DFT results

| Compound | Symmetry | Case | Theory | Remark | Theoretical E_gap [eV] | lab value |
|---|---|---|---|---|---|---|
| corundum-type In2O3 | R-3c | (0001) surface, 9.7 Å film | r2SCAN meta-GGA | - | 2.0 | bulk In2O3 (corundum (α), R-3c): optical gap = 3.7 eV |
| (0001) hexagonal sodium phosphide surface | - | 17.5 Å film | DFT (PBE) | - | 0.4 | - |
| MgFeF4 | Cmmm | - | r2SCAN meta-GGA | - | 0.0 | - |
| Fe (iron) | - | film with its surfaces parallel to the (001) planes, about 13 Å thick | DFT (PBE) | - | 0.0 | - |
| (112̄0) trigonal GaAl₂As₃ surface | #156 | 6.0 Å film | HSE06@PBE | - | 0.9 | - |
| (110) tetragonal strontium carbide surface | - | 14.6 Å film | DFT (PBE) | - | 1.7 | - |
| (010) monoclinic gallium(III) sulfide surface | #9 | 6.6 Å film | HSE06@PBE | - | 3.0 | bulk Ga2S3 (Cc): band gap = 3.2 eV |
| (100) tetragonal Mg₃H₂Cl₄ surface | #139 | 10.9 Å film | DFT (PBEsol) | - | 4.1 | - |
| (010) orthorhombic Hg₂ZnTe₃ surface | #44 | 20.6 Å film | HSE06 hybrid DFT | - | 1.0 | - |
| h-scandium nitride | - | - | HSE03 | - | 1.3 | ScN (Fm-3m): band gap = 0.9 eV |
| 1T-hafnium disulfide | - | 2D form, 1 layer | HSE06@PBE | - | 2.2 | bulk HfS2 (P-3m1): band gap = 2.02 eV (300 K, transmittance and thermoreflectance) |
| (010) orthorhombic ordered Zr₀.₂₅Ti₀.₇₅O₂ surface | #65 | 10.0 Å film | PBE0 | - | 3.8 | - |
| NaYS2 | R-3m | - | HSE06@PBE | - | 3.4 | NaYS2 (R-3m): optical gap = 4.01 eV (at room temperature, from photoluminescence excitation spectra, on an Eu-doped single crystal) |
| orthorhombic Ta₂O₅ (tantalum pentoxide) | #65 | - | DFT (PBE) | - | 2.1 | Ta2O5 (phase not stated): band gap = 4.0 eV |
| orthorhombic ordered Ge₀.₅Si₀.₅O₂ | #65 | - | HSE06@PBE | - | 5.0 | - |
| cubic ReSTe | #216 | - | DFT (PBE) | doubtful: the gap is so narrow that the bands may be crossed or inverted | 0.1 | - |
| monoclinic YBi₂SbS₆ | #8 | - | vdW-DF-C09 | - | 0.9 | - |
| beta-AlGaO3 | C2/m | - | PBE+D3(BJ) | - | 3.2 | AlGaO3 (alloy, R-3c): band gap = 6.45 eV (film, XPS energy-loss onset) |
| (112̄0) rhombohedral ordered AlP₀.₆As₀.₄ surface | #160 | 5.9 Å film | DFT-LDA | - | 0.3 | - |
| orthorhombic ordered Mg₀.₅Zn₀.₂₅Hg₀.₂₅S₀.₂₅Te₀.₇₅ | #25 | - | HSE06 hybrid DFT | - | 1.4 | - |
| (001) C11b niobium disilicide surface | - | 4.1 Å film | DFT-LDA | - | 0.0 | bulk NbSi2 (P6222): band gap = 0 eV (a metal, no gap) |
| (0001) hcp titanium surface | - | 9.3 Å film | RPBE | - | 0.0 | bulk Ti (P63/mmc): band gap = 0 eV (a metal, no gap) |
| (112̄0) trigonal ordered AlP₀.₅As₀.₅ surface | #156 | 5.9 Å film | HSE06@PBE | - | 1.8 | - |
| (112̄0) trigonal Ga₂NP surface | #156 | 3.5 Å film | r²SCAN+D4 | - | 2.6 | - |